{"compound": "Hf2SnSiO8", "space_group": "#119", "method": "PBEsol", "volume [Å3/atom]": 12}
{"compound": "vacancy-ordered double perovskite Cs2SnCl6", "system": "-1% biaxial strain in the (001) plane", "experimental value": "unstrained Cs2SnCl6 (cubic vacancy-ordered perovskite, Fm-3m): optical gap = 4.4 eV (powder, optical absorption)", "method": "PBE0@PBE", "calculated minimum direct band gap [eV]": 4.676}